Computed values

formula	space group	case	method	remark	result	measured
La2InTe	R-3m	-	PBEsol	-	E_form -1.0 eV per atom	-
SrScAg₂Ga₂	P3̄m1	-	HSE06	-	average DOS within approximately ±0.2 eV of the Fermi level 0.362 states/eV per atom	-
CoCuO₄	I4₁md	at 4 GPa	HSE06	-	average DOS within approximately ±0.4 eV of the Fermi level 0.077 states/eV per atom; spin polarisation near the Fermi level 55.55 %; maximum local spin moment 0.923 μ_B	-
ScVCr₂O₆	R3	-	MS-PBEl	not the ground state; doubtful	electron band mass 9.03 m_e	-
ordered Cd₀.₈Zn₀.₂O	I4	-	HSE06	-	calculated lowest direct band-gap energy E_dir 2.152 eV	Cd0.8Zn0.2O (alloy, Fm-3m): optical gap 2.52 eV (film, Optical gap)
RnF₃	P2₁/c	-	rVV10	-	E_form -1.0 eV per atom	-
TaCrSi₃C₅	P3m1	-	PET-OMat-S (machine-learned potential)	-	elastic stiffness c44 53.92 GPa; isotropic Poisson ratio (VRH) 0.291; longitudinal sound velocity vl (polycrystalline) 7.389 km s⁻¹; polycrystalline transverse sound velocity 4.014 km s⁻¹; θD from the mean sound velocity 593.6 K	-
Ir4ZnGa3	P4/mmm	-	PBEsol	-	average DOS within approximately ±0.2 eV of the Fermi level 0.174 states/eV per atom	-
ordered In₀.₅Al₀.₅S	Cm	-	PBEsol	-	V/N 23 Å3/atom	-
elemental silicon (Si)	C2/m	+1.2% biaxial strain in the (010) plane	WC	-	calculated electronic band gap 0.4 eV	unstrained Si (diamond, Fd-3m): band gap 1.14 eV
W₃Co₂Al₃	P6̄2m	+2.4% biaxial strain in the (11-20) plane	HISS	-	V/N 14 Å3/atom	-
CsRbPb2Br6	P4/mmm	-	r2SCAN	-	hole eff. mass (directional harmonic avg.) 0.174 m_e	-
HgBr2	Cmc21	at 4.5 GPa	r²SCAN+D3(BJ)	-	softest optical mode frequency at q = 0 (negative if unstable) 28.95 cm⁻¹	-
CS2	P42/mnm	-	TM	doubtful	electron band mass 1.46 m_e	-
ordered Hf₀.₅Ti₀.₅Cl₃	Fm3̄m	-	PBEsol+DMFT	-	maximum dynamically screened moment of a d shell in the paramagnetic state 1.922 μ_B; largest instantaneous d-electron local moment 2.076 μ_B	-
Al₆AsN₅	P31m	-	PBEsol	-	elastic stiffness c33 322.9 GPa; elastic stiffness c44 83.58 GPa; isotropic Poisson ratio (VRH) 0.264; longitudinal sound velocity vl (polycrystalline) 9.034 km s⁻¹; polycrystalline transverse sound velocity 5.117 km s⁻¹; θD from the mean sound velocity 741.2 K	-